| Compound | Space group | experiment | Theory | Volume [Å³/atom] |
|---|---|---|---|---|
| trigonal Y3BiP2 | No. 164 | - | r²SCAN+rVV10 | 25 |
| monoclinic RbKCd2Br6 | No. 15 | - | r²SCAN+rVV10 | 33 |
| ZnIn14Sn | P4/mmm | - | r2SCAN meta-GGA | 26 |
| orthorhombic Ca2VO4Br | No. 57 | - | r2SCAN meta-GGA | 16 |
| rhombohedral Tl2YInCl6 | No. 146 | - | r²SCAN+rVV10 | 30 |
| MgPdPt | Pnma | - | r2SCAN meta-GGA | 16 |
| tetragonal Mn2Hg5 | No. 127 | volume = 20.39 Å³/atom (diffraction) | r2SCAN meta-GGA | 21 |
| monoclinic K3TlIn2Br6 | No. 12 | - | r²SCAN+rVV10 | 35 |
| cubic Ra2LuAmO6 | No. 225 | - | r2SCAN meta-GGA | 16 |
| orthorhombic Ba2GaTiSe5 | No. 36 | - | r²SCAN+rVV10 | 27 |
| Sb2OS2 | C2/m | Sb2OS2 (P-1): volume = 22.01 Å³/atom (diffraction) | r²SCAN+rVV10 | 22 |
| orthorhombic Fe2Rh3Pd3 | No. 47 | - | r2SCAN meta-GGA | 14 |